Computed values

titanium bismuth aluminum oxide (TiBi2AlO6) (space group R-3), (11-20) surface plane, t_film = 11.1 Å / r2SCAN meta-GGA / electron affinity χ: 3.2 eV
(110)-oriented rock-salt PbTe surface, t_film = 4.6 Å / HSE06 hybrid DFT / electron affinity χ: 3.4 eV; vs experiment: PbTe (Fm-3m): electron affinity = 4.6 eV (photoemission)
AlNbO4 (space group Pbcn), (010) surface, 16.9 Å film / r2SCAN+rVV10 / electron affinity χ: 4.0 eV
TiSiO4 (space group Cmmm), (100) surface, 12.5 Å film / DFT (PBEsol) / electron affinity χ: 6.3 eV
calcium magnesium antimonide (CaMg2Sb2) (space group P-3m1), (10-11) surface plane, t_film = 10.6 Å / DFT (PBE) / electron affinity χ: 3.8 eV
strontium calcium bromide (SrCaBr4) (space group R-3m), (11-20) surface plane, t_film = 5.2 Å / DFT (PBE) / electron affinity χ: 2.3 eV
(10-10)-oriented wurtzite BP surface, t_film = 11.1 Å / HSEsol / electron affinity χ: 4.2 eV
(10-10)-oriented hexagonal CdTe surface, t_film = 11.9 Å / MS2 / electron affinity χ: 3.9 eV; vs experiment: CdTe (F-43m): electron affinity = 4.28 eV (p-type)
(110)-oriented rock-salt PbSe surface (space group Fm-3m), t_film = 11.0 Å / HSE06 hybrid DFT / electron affinity χ: 4.2 eV; vs experiment: PbSe (Fm-3m): electron affinity = 4.2 eV
(0001)-oriented quartz-type GeO2 surface, t_film = 9.4 Å / HSE06@PBE / electron affinity χ: 4.6 eV
gallium aluminum arsenide (GaAl2As3) (space group Imm2), (010) surface plane, t_film = 12.2 Å / HSE06@PBE / electron affinity χ: 3.8 eV
(010)-oriented Cd5Se2Te3 surface (space group Cm), t_film = 9.1 Å / DFT-LDA / electron affinity χ: 4.3 eV
Pb2SnTiO6 (space group I4/m), (100) surface, 8.5 Å film / DFT (PBE) / electron affinity χ: 4.1 eV
3R-MoSe2, nanosheet, number of layers: 3 / r2SCAN meta-GGA (remark: doubtful) / electron affinity χ: 4.2 eV
B4N3P (space group R-3m), nanosheet, number of layers: 3 / PBE+D3(BJ) (remark: doubtful) / electron affinity χ: 3.1 eV
BaAg2SnSe4 (space group I222), (001) surface, 12.9 Å film / DFT (PBE) / electron affinity χ: 4.2 eV